| formula | space group | method | mean atomic volume [Å^3/atom] | experiment |
|---|---|---|---|---|
| Ga$_4$N$_3$P | P3m1, trigonal | DFT (PBEsol) | 13.3 | - |
| CsCl-type MgAg | - | DFT (r2SCAN) | 18.1 | volume 17.64 Å³/atom (diffraction) |
| GaNi3 | Pm-3m | DFT-LDA | 10.7 | - |
| AlBN2 | P-6m2 | vdW-DF-cx | 11.9 | - |